Formula, Symmetry, Case, Method, Remark, Result, measured
brownmillerite Sr2In2O5, Ima2, -0.8% biaxial strain in the (100) plane, PBE0, -, theoretical bandgap 2.99 eV, -
Al3 Pt1 Y4, Pmm2, "-4.5% (010) biaxial strain, out-of-plane dimension fixed", PBEsol, -, average DOS within approximately ±0.2 eV of the Fermi level 0.870 states/eV per atom; E(ε) − E(0) 53.26 meV/atom; average in-plane stress (σxx + σyy)/2 (tensile > 0) -8.891 GPa, -
C₄H₈N₁₀O₈, P1̄, -, HSE06+D3(BJ), doubtful, harmonic average of the effective mass of holes over crystal directions 6.679 m0, -
Ni1 Pd1 Zr4, I422, -, optB88-vdW, -, average DOS within approximately ±0.2 eV of the Fermi level 1.158 states/eV per atom, -
Li1 Nb1 Pt2, P4/mmm, -, r2SCAN, -, average DOS within approximately ±0.2 eV of the Fermi level 0.587 states/eV per atom; average vF 5.684 10⁵ m/s; G_Hill 77.76 GPa; Young's modulus (Voigt–Reuss–Hill average) 198.1 GPa; elastic stiffness constant C11 276.9 GPa; elastic stiffness constant C12 102.8 GPa, -
XeC2O4F2, C2/m, at 6 GPa, HSE06+D3(BJ), -, "theoretical direct gap Eg,dir 4.483 eV", -
YScO3, Pnma, -, LAK, -, absorption edge at α = 10 μm⁻¹ 5.630 eV; reflectance (589 nm) 12.34 %; optical constant n at 589 nm 2.083; optical extinction coefficient at a wavelength of 589 nm 0.000; optical constant n at 193 nm 2.874; optical extinction coefficient at a wavelength of 193 nm 0.811, -
H3 Li3 Mo1 O3, R3, -, HSE06, -, volumetric mass density 2.796 g/cm^3; average distance from each atom to its closest neighbor 1.863 Å; a 5.154 Å; lattice constant c 12.99 Å; H-site bond length averaged over the 4 nearest neighbours 2.011 Å, -
Sn2Zn2TeSSe2, P3m1, at 4 GPa, rev-vdW-DF2, -, theoretical bandgap 0.00 eV, -
Li2 Ni1 Sr1, Cmcm, -, HSE06, without LO-TO splitting, highest phonon wavenumber at q = 0 (without LO–TO splitting) 361 1/cm, -
C1 In1 Nb3, Cmcm, -, PBEsol, -, E_form -0.36 eV/atom, -
C₆H₃F₃, C2/c, under 3 GPa pressure, LDA, -, theoretical bandgap 4.19 eV, -
Ag3 Ta5, C2/m, "(010) biaxial strain, ε = +1.6%", r2SCAN, -, theoretical bandgap 0.00 eV, -
C₄H₄O₂, P1̄, under 4 GPa pressure, rVV10, -, atomic volume 8.2 Å3/atom, "C4H4O2 (P-1) at ambient pressure: volume 10.39 Å³/atom (118 K, diffraction)"
BaCu2O2, I41/amd, -, r2SCAN+D4, -, harmonic average of the effective mass of holes over crystal directions 0.961 m0, -
ordered GeS₀.₂₅Te₀.₇₅, R3m, "+1% (0001) biaxial strain, out-of-plane dimension fixed", r2SCAN, -, "theoretical direct gap Eg,dir 0.389 eV", -
In2 Ir1 Mg4 Pd1, P6̄m2, -, PBEsol, -, average DOS within approximately ±0.2 eV of the Fermi level 0.499 states/eV per atom; G_Hill 29.10 GPa; Young's modulus (Voigt–Reuss–Hill average) 78.28 GPa; elastic stiffness constant C11 149.4 GPa; elastic stiffness constant C12 98.18 GPa; elastic stiffness constant C13 39.75 GPa, -
ordered NiSi₁.₅Ge₀.₅, Pn3̄m, -, MACE-MPA-0 (machine-learned potential), -, atomic volume 14.1 Å3/atom, -
Al4 In1 N2 P3, I4̄m2, -, PBEsol, -, average DOS within approximately ±0.2 eV of the Fermi level 0.100 states/eV per atom, -
Mo1 Se2 Te4 Ti2, P3m1, -, rVV10, -, atomic volume 26.3 Å3/atom, -
SnS2, R-3m, -, LDA, -, G_Hill 25.08 GPa; Young's modulus (Voigt–Reuss–Hill average) 62.19 GPa; elastic stiffness constant C11 130.3 GPa; elastic stiffness constant C12 33.84 GPa; elastic stiffness constant C13 20.23 GPa, -
ordered Zr₀.₇₅Ti₀.₂₅O₂, P4̄3m, "(001) biaxial strain, ε = -1.2%", MACE-MPA-0 (machine-learned potential), -, E(ε) − E(0) 3.927 meV/atom; average in-plane stress (σxx + σyy)/2 (tensile > 0) -4.665 GPa, -
Si5C3, P-4m2, at 6 GPa, N12, doubtful, average DOS within approximately ±0.2 eV of the Fermi level 0.268 states/eV per atom, -
Co1 Pt1, Pnma, -, r2SCAN+SOC, -, average DOS within approximately ±0.2 eV of the Fermi level 0.671 states/eV per atom; largest on-site spin moment 2.125 μ_B; magnitude of the largest atomic orbital magnetic moment 0.074 μ_B, "Co1 Pt1 (P4/mmm): ordered moment 1.7 μB (powder, for Co, neutron diffraction)"